Computed values

Heusler Co₂FeSi; DFT-PBE; average volume per atom: 11.1 Å^3/atom
VWN₂ in Pmn2₁, +1.5% biaxial strain in the (001) plane; DFT-PBEsol; average volume per atom: 11.3 Å^3/atom
ordered Mg₀.₅Zn₀.₅Te in R3m; MACE-MPA-0+D3(BJ) (machine-learned potential); average volume per atom: 30.8 Å^3/atom
AgI in Cmcm; PET-MAD-S 1.6 (machine-learned potential); average volume per atom: 28.5 Å^3/atom [measured: AgI (P6mm): volume = 34.45 Å³/atom (diffraction)]
ScPbAsBr₂ in P6̄m2; rVV10; average volume per atom: 37.9 Å^3/atom
ordered Ga₀.₅Al₀.₅As in P3m1, +1.2% biaxial strain in the (0001) plane; DFT-r2SCAN; average volume per atom: 23.3 Å^3/atom
CdZnNbVO₇ in P1, -2% biaxial strain in the (001) plane; DFT-PBE; average volume per atom: 14.3 Å^3/atom
GeBi₂Sb₂Te₇ in P3m1; DFT (LDA); average volume per atom: 30.7 Å^3/atom